Computed values

Within optB88-vdW, ordered MoSe1.5Te0.5 (space group P3m1) (remark: without LO-TO splitting) is found to have a highest optical phonon frequency at Γ of 326 1/cm. ordered Zr0.5Ti0.5Si (space group Pmc21) was studied in PET-OMat-S (machine-learned potential) (remark: without LO-TO splitting), where its highest optical phonon frequency at Γ equals 416 1/cm. Within PET-MAD-S 1.6 (machine-learned potential), AlPtMo3Nb3 (space group Pmm2) (remark: without LO-TO splitting) is found to have a highest optical phonon frequency at Γ of 321 1/cm. Within rVV10, hexagonal GeSb4Te7 (space group P-3m1) (+2.4% biaxial strain in the (0001) plane) (remark: without LO-TO splitting) is found to have a highest optical phonon frequency at Γ of 150 1/cm. ordered Hg0.5Zn0.5S0.5Te0.5 (space group P3m1) was studied in PBEsol (remark: without LO-TO splitting), where its highest optical phonon frequency at Γ equals 290 1/cm. Within PET-MAD-S 1.6 (machine-learned potential), GeSi5 (space group P3m1) (4 GPa) (remark: without LO-TO splitting) is found to have a highest optical phonon frequency at Γ of 528 1/cm. Within PBEsol, Ge5Si (space group P3m1) (remark: without LO-TO splitting) is found to have a highest optical phonon frequency at Γ of 392 1/cm. Within PET-OMat-S (machine-learned potential), MoCuCsS4 (space group F-43m) (remark: without LO-TO splitting) is found to have a highest optical phonon frequency at Γ of 503 1/cm. TaTiBa2O6 (space group P4/mmm) was studied in MACE-MPA-0 (machine-learned potential) (remark: without LO-TO splitting), where its highest optical phonon frequency at Γ equals 485 1/cm. GeSi11 (space group Cm) was studied in GFN1-xTB (tight binding) (remark: without LO-TO splitting), where its highest optical phonon frequency at Γ equals 442 1/cm. Within PBEsol, CsCdBr3 (space group P63/mmc) (-0.5% uniaxial strain along [0001]) (remark: without LO-TO splitting) is found to have a highest optical phonon frequency at Γ of 182 1/cm. Li4OS (space group P-43m) was studied in PBEsol (remark: without LO-TO splitting), where its highest optical phonon frequency at Γ equals 713 1/cm. 8H-ZnS (ε_[0001] = +4.5%, uniaxial) was studied in PBE (remark: without LO-TO splitting), where its highest optical phonon frequency at Γ equals 308 1/cm. Experimentally, unstrained ZnS (F-43m) has a highest zone-centre phonon of 278 cm⁻¹ (at 16 K, by Raman scattering). ordered Mg0.25Zn0.75S0.5Se0.5 (space group P3m1) (ε_[0001] = -2.25%, uniaxial) was studied in MACE-MPA-0 (machine-learned potential) (remark: without LO-TO splitting), where its highest optical phonon frequency at Γ equals 355 1/cm. Within LDA, Si3Ge2Sn (space group P3m1) (+1.2% equibiaxial strain in (0001)) (remark: without LO-TO splitting) is found to have a highest optical phonon frequency at Γ of 443 1/cm. Within PBEsol, PrN (space group Fm-3m) (+0.5% equibiaxial strain in (001)) (remark: without LO-TO splitting) is found to have a highest optical phonon frequency at Γ of 267 1/cm. Within PBE, TiSiC2 (space group P3m1) (remark: without LO-TO splitting) is found to have a highest optical phonon frequency at Γ of 791 1/cm. V3InN4 (space group Pm-3m) was studied in MACE-MPA-0 (machine-learned potential) (remark: not the ground state; without LO-TO splitting), where its highest optical phonon frequency at Γ equals 552 1/cm. AlIn2As2Sb (space group P3m1) was studied in LDA (remark: without LO-TO splitting), where its highest optical phonon frequency at Γ equals 312 1/cm. Within SevenNet-l3i5 (machine-learned potential), SnHfN2F2 (space group P-4m2) (remark: without LO-TO splitting) is found to have a highest optical phonon frequency at Γ of 609 1/cm. Al2O3 (space group R3m) (ε_[0001] = +2.4%, uniaxial) was studied in rigid-ion Morse (force field) (remark: without LO-TO splitting), where its highest optical phonon frequency at Γ equals 874 1/cm. In experiments on unstrained Al2O3 (corundum, R-3c), the highest zone-centre phonon is 751 cm⁻¹ (ceramic, Raman backscattering). Within GFN1-xTB (tight binding), Ga3PAs2 (space group Imm2) (remark: without LO-TO splitting) is found to have a highest optical phonon frequency at Γ of 308 1/cm. Within PET-MAD-S 1.6 (machine-learned potential), Al2InN3 (space group I-4m2) (using the GaAl2N3 cell parameters) (remark: without LO-TO splitting) is found to have a highest optical phonon frequency at Γ of 828 1/cm. Within rev-vdW-DF2, 1T-PtSe2 (-2% equibiaxial strain in (0001)) (remark: without LO-TO splitting) is found to have a highest optical phonon frequency at Γ of 220 1/cm. ZrSiC2 (space group P63mc) was studied in SevenNet-l3i5+D3(BJ) (machine-learned potential) (remark: without LO-TO splitting), where its highest optical phonon frequency at Γ equals 742 1/cm. Within PBEsol, ordered K0.5Na0.5F (space group R-3m) (+4.5% [11-20]/[0001] shear strain) (remark: without LO-TO splitting) is found to have a highest optical phonon frequency at Γ of 287 1/cm. NbHfCN (space group P4/mmm) (+1.5% equibiaxial strain in (001)) was studied in PBEsol (remark: without LO-TO splitting), where its highest optical phonon frequency at Γ equals 620 1/cm. Within MACE-MPA-0+D3(BJ) (machine-learned potential), Zn2SO4 (space group P2/c) (remark: without LO-TO splitting) is found to have a highest optical phonon frequency at Γ of 1057 1/cm. Within LDA, B2 TiRu (space group Pm-3m) (at 1.5 GPa) (remark: without LO-TO splitting) is found to have a highest optical phonon frequency at Γ of 236 1/cm. ordered W0.5Mo0.5 (space group Cmmm) (-1.2% equibiaxial strain in (001)) was studied in MACE-MPA-0 (machine-learned potential) (remark: without LO-TO splitting), where its highest optical phonon frequency at Γ equals 236 1/cm. Within LDA, B1 InN (remark: without LO-TO splitting) is found to have a highest optical phonon frequency at Γ of 285 1/cm. In experiments on InN (F-43m), the highest zone-centre phonon is 457 cm⁻¹ (film, Raman scattering). double perovskite Ba2ScNbO6 (space group Fm-3m) was studied in PBE (remark: without LO-TO splitting), where its highest optical phonon frequency at Γ equals 762 1/cm.